Calculated properties

Compound  Space group  System  Functional  Remark  Result  measured
MgSnN2  R-3m  -  HSE06 hybrid DFT  -  calculated electronic band gap 3.16 eV  MgSnN2 (alloy, Fm-3m): band gap = 2.3 eV
Zr(SeO3)2  P21/c  -  DD-r2SCANH with spin-orbit coupling  -  calculated electronic band gap 6.50 eV  -
Cs2Te3  Cmc21  -  r2SCAN+rVV10  -  calculated electronic band gap 0.75 eV  -
K$_{3}$CuIn$_{4}$Se$_{8}$  P2$_{1}$  -  r2SCAN+rVV10  -  magnetic moment 0.00 Bohr magnetons per atom  -
K$_{4}$ZnSeS$_{2}$(11-2)  P2$_{1}$/c  -  r2SCAN meta-GGA  perhaps lowered by a distortion  surface energy per unit area 0.21 J m⁻²  -
Mg3B4O  P-3m1  -  r2SCAN meta-GGA  -  rigidity modulus 125 GPa; elastic modulus (E) 296 GPa  -
HfFeSb  F-43m  -  r2SCAN meta-GGA  -  rigidity modulus 75 GPa; elastic modulus (E) 187 GPa  -
MgHfS$_{3}$(01-12)  R3c  -  r2SCAN meta-GGA  -  surface energy per unit area 0.65 J m⁻²  -
Be$_{2}$(NH$_{3}$)B$_{4}$N$_{4}$F$_{4}$  R3  -  r2SCAN+rVV10  -  calculated electronic band gap 4.66 eV  -
rock-salt radium sulphide  -  temperature: 300  r2SCAN meta-GGA  -  lattice thermal conductivity along [001] at room temperature obtained by solving the BTE with r2SCAN force constants 6.53 W m-1 K-1  -
defect chalcopyrite HgIn$_{2}$Te$_{4}$  I-4  -  r2SCAN+rVV10  -  ρ 6.35 g/cc; signed distance to the hull of all other phases (positive above) -16 meV atom⁻¹; cohesive energy 2.67 eV per atom  density = 6.3 g/cm³ (defect chalcopyrite, structure assignment marked uncertain)
Sc3O4  Cmcm  -  DFT (PBEsol)  -  B$_{0}$ 192 GPa  -
Gd$_{2}$RuN$_{3}$  Immm  -  r2SCAN meta-GGA  -  formation energy per atom -1.17 eV per atom  -
C54 titanium disilicide  Fddd  -  r2SCAN meta-GGA  -  root-mean-square band velocity at E$_{F}$ 6.53 10⁵ m/s; plasma frequency ω$_{p}$ along a 5.46 eV; b-axis plasma frequency 5.41 eV; plasma frequency along the c axis 5.12 eV  -
WRe$_{8}$C  R3m  -  r2SCAN meta-GGA  -  magnetic moment 0.00 Bohr magnetons per atom  -
BaCa$_{6}$Pd$_{3}$O$_{12}$  C2  -  r2SCAN meta-GGA  -  magnetic moment 0.00 Bohr magnetons per atom  -
KLuW2O8  C2/c  -  r2SCAN meta-GGA  -  B$_{0}$ 105 GPa  -
NdSb5O12  R-3m  -  r2SCAN meta-GGA  -  formation energy per atom -1.85 eV per atom  -
Cs$_{3}$AsTe$_{3}$(100)  C2/c  -  r2SCAN+rVV10  -  surface energy per unit area 0.28 J m⁻²  -
CuBe$_{2}$(103)  I4/mmm  -  r2SCAN meta-GGA  -  surface energy per unit area 2.13 J m⁻²  -
SnGe$_{3}$O$_{8}$  Immm  -  r2SCAN meta-GGA  -  ρ 6.40 g/cc; signed distance to the hull of all other phases (positive above) 41 meV atom⁻¹; cohesive energy 4.89 eV per atom  -
BiSbAs$_{2}$  Pmc2$_{1}$  -  r2SCAN+rVV10  -  rigidity modulus 19 GPa; elastic modulus (E) 48 GPa  -
Ag2HgSiTeS3  Cm  -  PBEsol, with the gap widened to HSE06's  -  high-frequency dielectric constant with the band gap corrected to the HSE06 value 7.7; static dielectric constant with the band gap corrected to the HSE06 value 14.3  -
RbAuO$_{2}$  Pmmm  -  r2SCAN meta-GGA  -  mean atomic volume 17.5 A^3/atom  RbAuO2 (Cmcm): volume = 20.89 Å³/atom (diffraction)
TaVB$_{2}$  Amm2  -  r2SCAN meta-GGA  -  magnetic moment 0.00 Bohr magnetons per atom  -
CsCu3O2  P-3m1  -  r2SCAN meta-GGA  -  formation energy per atom -0.82 eV per atom  -
AgCoPtO$_{4}$  Imma  -  r2SCAN meta-GGA  -  mean atomic volume 11.4 A^3/atom  -
Cs4AgCdSnSb  Cm  -  G0W0@r2SCAN  -  fast impact-ionisation onset E$_{onset}$ (electrons, G0W0) 3.4 eV; G0W0 onset energy for rapid impact ionization by hot holes 2.8 eV; G0W0 quasiparticle lifetime of electrons 15 eV above the conduction band minimum 0.58 fs; calculated G₀W₀ bandgap E$_{g}$ entering the impact ionisation rates 1.15 eV  -
K$_{2}$NaTlZn$_{6}$O$_{8}$  P1  -  Boltzmann equation in r2SCAN  -  r2SCAN coherence fraction κ$_{C}$/(κ$_{P}$ + κ$_{C}$) at room temperature 52 %; κ$_{L}$,max/κ$_{L}$,min at room temperature (r2SCAN, BTE) 1.72; lowest directional κ$_{L}$ at room temperature (r2SCAN, phonon BTE) 0.69 W m-1 K-1; average frequency-normalised phonon broadening at room temperature at the r2SCAN level 5.8 %; average lattice thermal conductivity at room temperature from the Boltzmann transport equation with r2SCAN 0.90 W m-1 K-1  -
Cu$_{2}$CdO$_{4}$  P2/c  -  Meep, on r2SCAN+U with the gap of HSE06  -  WGP extinction ratio at 365 nm 16.3 dB; wire grid polarizer transmission (365 nm) 73 %  -
calcite-type InBO3  R-3c  -  r2SCAN meta-GGA  -  ρ 5.49 g/cc; signed distance to the hull of all other phases (positive above) -90 meV atom⁻¹; cohesive energy 5.71 eV per atom  -
CdI2-type stannic selenide  -  -  r2SCAN+rVV10  -  mean atomic volume 26.3 A^3/atom  volume = 25.74 Å³/atom (diffraction)